DFT results

## Fe3Ge, (111) film, about 8 Å thick
DFT-PBE results
magnetic moment per atom: 1.67 μB per atom

## Li2FeNiO4 (I-4m2), neutral Ni-on-Fe antisite, 32-atom cell, from the pure elements
DFT-PBEsol results
energy of formation: 1.00 eV

## ZnCdSnO4 (Pmc21)
DFT-PBEsol results
remark: doubtful
directionally averaged hole effective mass (harmonic mean): 1.812 mₑ

## NbW3SSe7 (P3m1), neutral Se vacancy (site 6 of 7), 36-atom cell, from the pure elements
rev-vdW-DF2 results
energy of formation: 3.14 eV

## SnSSe (Cm), free-standing 2D crystal, 2 ML
hybrid DFT (HSE06) results
remark: doubtful
electron affinity: 5.02 eV

## chloromagnesite (MgCl2)
r2SCAN+D4 results
remark: doubtful: it includes the strain energy of another functional's geometry
E_form: -2.21 eV per atom
measured: formation enthalpy -642 kJ/mol (CdCl2 type)

## (0001)-oriented 1T-Li2MnO2 surface, 5.2 Å thick
PBEsol+U results
ionization potential (IP): 2.52 eV

## TaNS (P4/nmm)
DFT-PBEsol results
VRH shear modulus G: 76.01 GPa
E_VRH: 204.8 GPa
elastic stiffness c11: 312.3 GPa
elastic stiffness c12: 204.1 GPa
elastic stiffness c13: 145.0 GPa
elastic stiffness c33: 397.6 GPa

## RuNiSi4 (P4/mmm)
DFT-PBEsol results
remark: without LO-TO splitting
ω_max(Γ): 394 cm⁻¹

## (001)-oriented GeSiN2O surface (P21), 4.8 Å thick
WC results
remark: doubtful: it includes the strain energy of another functional's geometry
surface energy σ: 1.53 J/m^2

## (100)-oriented SnSi2Ge3 surface (I-4m2), 6.1 Å thick hydrogen-passivated film
DFT (LDA) results
remark: doubtful: it includes the strain energy of another functional's geometry
excess energy per unit surface area vs. the bulk and free H2 molecules: 0.105 J/m^2

## (110)-oriented fluorite-type PtAl2 surface, 16.8 Å thick
DFT-PBEsol results
electron work function: 4.59 eV

## Hf3ZrN4 (Cm), neutral Hf-on-Zr antisite, 40-atom cell, from the pure elements
PET-OMat-S (machine-learned potential) results
energy of formation: 0.00 eV

## GeSb2Se2Te2 (R-3m)
SevenNet-l3i5 (machine-learned potential) results
remark: without LO-TO splitting
ω_max(Γ): 187 cm⁻¹

## Ga2NP (P-4m2), S at the N position (SN), 1 out of 8
DFT-PBEsol results
remark: doubtful: it includes the strain energy of another functional's geometry
energy of substitution: -0.95 eV

## Hf3Zr2C5 (Immm), (010) surface, 9.3 Å film
DFT-PBEsol results
⟨dNN⟩: 2.267 angstrom
extent of the slab's atomic coordinates along the surface normal: 6.966 angstrom
shortest interatomic contact: 2.215 angstrom

## ordered Zn0.5Cd0.5S0.5Se0.25Te0.25 (Pm)
mBJ results
calculated electronic band gap: 1.46 eV

## 3R-MoS2 (R3m), sheet, 1 layer
SevenNet-l3i5+D3(BJ) (machine-learned potential) results
cleavage energy Ecl: 0.52 J/m^2

## Ca6Ag6SbAsP4 (P-6)
r2SCAN+D3(BJ) results
Ca3Ag3AsP2–Ca3Ag3SbP2 mixing energy (P-62m endmembers as reference): 4.282 meV atom⁻¹

## LiAgCl2 (P4/mmm), (110) surface, 5.3 Å film
MS2 results
remark: doubtful: it includes the strain energy of another functional's geometry
surface energy σ: 0.10 J/m^2

## TiNb3Al2C2 (P3m1), neutral Nb vacancy defect (VNb) (site 2 of 3), supercell of 32 atoms
optB88-vdW results
near-Fermi-level density of states (DOS, window half-width ≈ 0.4 eV): 0.357 states/eV per atom

## BaAgAs (P63/mmc), (11-20) surface, 6.8 Å film
hybrid DFT (HSE06) results
ionization potential (IP): 3.91 eV

## (11-20)-oriented WC-type NbN surface, 5.9 Å thick
DFT (LDA) results
near-Fermi-level density of states (DOS, window half-width ≈ 0.2 eV): 0.650 states/eV per atom

## CsAgO (I4/mmm)
DFT-PBEsol results
a: 10.13 angstrom
c-axis length: 6.146 angstrom
measured: a = 10.243, c = 6.168 Å (diffraction)